Within r²SCAN, orthorhombic Na2SiOS2 (space group Cmc21) is found to have a V/N of 20.2 A^3/atom.
Within HSE06, monoclinic RbTaO3 (space group C2/m) is found to have a V/N of 16.7 A^3/atom. When it is measured, the volume is 16.53 Å³/atom (diffraction).
tetragonal Cu2PtGa (space group P4/mmm) was studied in r²SCAN, where its net magnetic moment μ equals 0.00 μB/atom.
the (321) tetragonal W5Si3 surface (space group I4/mcm) was studied in LDA, where its work function Φ equals 4.71 eV.